Calculated properties

| compound | symmetry | case | functional | remark | result | observed |
|---|---|---|---|---|---|---|
| NaBiTi2O6 | P4mm | at 2 GPa | GLLB-SC | doubtful | CBM effective mass 0.97 m0 | - |
| GeSiAs2O | Cc, monoclinic | - | DFT (PBEsol) | - | theoretical energy gap 0.68 eV | - |
| YGa5N6 | P2/m, monoclinic | - | DFT (PBE) | doubtful: it includes the strain energy of another functional's geometry | formation enthalpy -0.20 eV/atom | - |
| Li2Cr3TeO8 | R-3m, rhombohedral | ε_biax = +2.25% in the (10-10) plane | DFT (PBEsol) | - | net spin moment 0.57 Bohr magnetons per atom | - |
| ZrGeO4 | P-4m2 | - | DFT (r2SCAN) | doubtful | orientationally averaged effective hole mass (harmonic average) 1.578 m0 | - |
| AlInSiGeO7 | P1, triclinic | - | DFT (PBE) | doubtful | orientationally averaged effective hole mass (harmonic average) 4.318 m0 | - |
| FeNbSe4 | Cm, monoclinic | ε_biax = +1% in the (100) plane | PBE+D3(BJ) | - | electronic DOS g(EF) 0.315 states/eV per atom; strain-induced change in total energy 2.014 meV/atom; mean in-plane stress σ∥ (positive = tensile) 1.637 GPa | - |
| CuGaO2 (copper gallium oxide) | R3m, rhombohedral | at 6 GPa | WC | - | density of states within about 0.2 eV of the Fermi energy 0.335 states/eV per atom; average Fermi velocity 1.931 10⁵ m/s | - |
| AgHf2Sb3 | P-4m2 | - | DFT (PBE) | - | formation enthalpy -0.33 eV/atom | - |
| ordered Sn0.1Si0.4Ge0.5 | I-4m2, tetragonal | - | GFN1-xTB (tight binding) | - | frequency of the lowest Γ-point optical mode (negative values denote imaginary frequencies) 39.31 cm⁻¹ | - |
| AuCrTe2 | P-3m1, trigonal | - | AM05 | - | net spin moment 0.80 Bohr magnetons per atom | - |
| ordered Sn0.5Ge0.5O | Pmc2_1, orthorhombic | - | DFT (LDA) | doubtful: it includes the strain energy of another functional's geometry | formation enthalpy -1.37 eV/atom | - |
| MnNiSe2 | P-3m1 | - | DFT (PBEsol) | - | density of states within about 0.2 eV of the Fermi energy 0.472 states/eV per atom; average Fermi velocity 3.667 10⁵ m/s; spin polarization around the Fermi energy 29.57 %; largest single-site spin moment (m_max) 3.457 μB | - |
| MgGa2P2 | P6_3/mmc, hexagonal | - | DFT (PBE) | - | theoretical energy gap 0.00 eV | - |
| Mo4Se5Te3 | Pm | -1.5% biaxial strain in the (001) plane, other dimensions held | PBE+D3(BJ) | - | strain-induced change in total energy 6.123 meV/atom; mean in-plane stress σ∥ (positive = tensile) -3.141 GPa | - |
| FePt3Ni2 | Pmmm | +1% biaxial strain in the (001) plane | DFT (PBE) | doubtful | net spin moment 0.91 Bohr magnetons per atom | - |
| Ti3Al | P63/mmc | - | MEAM (force field) | - | frequency of the lowest Γ-point optical mode (negative values denote imaginary frequencies) 129.8 cm⁻¹ | - |
| ordered AlAs0.75Sb0.25 | R3m, rhombohedral | - | PET-OMAD-S (machine-learned potential) | without LO-TO splitting | maximum zone-center phonon frequency (no LO-TO splitting) 362 cm⁻¹ | - |
| Pt3Cu | Pmmm, orthorhombic | - | MEAM (force field) | without LO-TO splitting | maximum zone-center phonon frequency (no LO-TO splitting) 186 cm⁻¹ | - |
| Ge3SiC | R3m, rhombohedral | -3% strain applied along the [0001] axis | DFT (PBEsol) | - | average transverse strain 0.657 % | - |
| CoAs | Pnma | +3% biaxial strain in the (001) plane | DFT (PBE) | - | lattice parameter along the a axis 5.423 Å; lattice parameter b 3.599 Å; lattice constant c 5.677 Å; density 8.024 g/cm3; average distance from each atom to its closest neighbor 2.320 Å; shortest As–X distance (X in the first shell) 2.320 Å | CoAs (Pnma): a = 5.286, b = 3.488, c = 5.867 Å (diffraction, on the paper's own axes); unstrained CoAs (modderite, Pnma): density = 8.28 g/cm³ |
| BiAlO3 | R3m, rhombohedral | ε_biax = -2% in the (0001) plane | HSE06@PBE | - | theoretical energy gap 4.00 eV | - |
| Sn3SeTe2 | P-3m1, trigonal | - | DFT (PBEsol) | - | density 6.495 g/cm3; average distance from each atom to its closest neighbor 3.064 Å; lattice parameter along the a axis 4.370 Å; lattice constant c 10.67 Å; mean distance d_avg of the 6 nearest atoms from the Sn site 3.088 Å | - |
| Bi2FeAlO6 | Pmm2, orthorhombic | (001)-plane biaxial strain: +2%, cell clamped out of plane | DFT (LDA) | not the ground state | net spin moment 0.50 Bohr magnetons per atom | - |